Computed values

Q: What does r2SCAN+D4 give for mercury(II) bromide iodide (space group No. 31)?
A: The volume per atom is 37.5 Å3/atom.

Task: estimate the DFT-PBE result for NiPt4Ga3 (space group Pbam).
Answer: volume per atom 14.7 Å3/atom

Task: estimate the DFT-PBE result for A15-type V<sub>3</sub>Ge.
Answer: volume per atom 13.5 Å3/atom
In experiments on V3Ge (Pm-3n), the volume is 13.69 Å³/atom (diffraction).

Q: What does DFT (r2SCAN) give for NaW<sub>2</sub>O<sub>6</sub> (space group No. 63)?
A: The volume per atom is 12.5 Å3/atom.

Q: What does rev-vdW-DF2 give for IrSeI (space group No. 131)?
A: The volume per atom is 26.2 Å3/atom.

Task: estimate the r2SCAN+rVV10 result for LiTl2O2F3 (space group P-3m1).
Answer: volume per atom 18.1 Å3/atom

Task: estimate the DFT (r2SCAN) result for LaNi<sub>4</sub>Al (space group No. 187).
Answer: volume per atom 14.7 Å3/atom

Task: estimate the r2SCAN0 result for BaCdF<sub>4</sub> (space group No. 36).
Answer: volume per atom 16.9 Å3/atom

Task: estimate the hybrid DFT (HSE06) result for K<sub>2</sub>Y<sub>2</sub>ZnO<sub>5</sub> (space group No. 156).
Answer: volume per atom 15.2 Å3/atom

Q: What does vdW-DF-cx give for KCaI3 (space group Cmcm)?
A: The volume per atom is 39.2 Å3/atom.

Task: estimate the r2SCAN+U result for Hg<sub>2</sub>FeWO<sub>6</sub> (space group No. 2).
Answer: volume per atom 16.7 Å3/atom

Task: estimate the DFT (r2SCAN) result for La2MgPd2 (space group P4/mbm).
Answer: volume per atom 25.1 Å3/atom

Q: What does r2SCAN+U give for MnCrRh2O6 (space group P1)?
A: The volume per atom is 10.3 Å3/atom.

Task: estimate the DFT-PBE result for Na<sub>3</sub>AlP<sub>2</sub> (space group No. 72).
Answer: volume per atom 22.9 Å3/atom
In the lab, Na3AlP2 (Ibam) shows a volume of 22.63 Å³/atom (diffraction).

Task: estimate the r2SCAN+U result for K2MnO3 (space group I212121).
Answer: volume per atom 14.8 Å3/atom

Q: What does DFT-PBE give for TaNiP (space group P-62m)?
A: The volume per atom is 13.1 Å3/atom.